formula	space group	system	experiment	method	result
wurtzite gallium phosphide	-	-	GaP (zincblende, F-43m): hole mass = 0.5 m_e (300 K)	PBE+D4	hole mass (harmonic mean over directions) 0.266 m_e
L12 ScIn3	-	-	volume = 22.18 Å³/atom (diffraction)	PET-OMat-S (machine-learned potential)	volume 23.5 Å³ per atom
trigonal CaZnSeTe	P3m1	-	-	GGA-PBEsol	density 4.107 g/cm³; mean distance to the nearest neighbour 2.585 Å; lattice constant a 4.471 Å; lattice constant c 7.288 Å; mean distance from the Ca site to its 4 nearest neighbours 2.834 Å
monoclinic Ge7S2Se5	C2/m	-	-	GGA-PBEsol	formation energy -0.26 eV per atom
tetragonal Ba2ScTaO6	P4/mmm	-1.2% (001) biaxial strain	-	GGA-PBE	lattice constant a 4.081 Å; lattice constant c 8.461 Å; density 7.029 g/cm³; mean distance to the nearest neighbour 2.174 Å; shortest distance from Sc to its first shell of neighbours 2.041 Å; longest distance from Sc to its first shell of neighbours 2.258 Å
cubic zirconia	Fm-3m	-	band gap = 5.8 eV (cubic fluorite, indirect)	GW (G0W0 from PBE)	calculated band gap 4.78 eV
zinc-blende GaAs	F-43m	-	volume = 22.59 Å³/atom (diffraction)	GFN1-xTB (tight binding)	volume 24.1 Å³ per atom
hexagonal TiZn2	P63/mmc	uniaxial strain ∥ [11-20]: -0.5%	unstrained TiZn2 (P63/mmc): volume = 15.19 Å³/atom (diffraction)	PET-OMat-S (machine-learned potential)	volume 15.2 Å³ per atom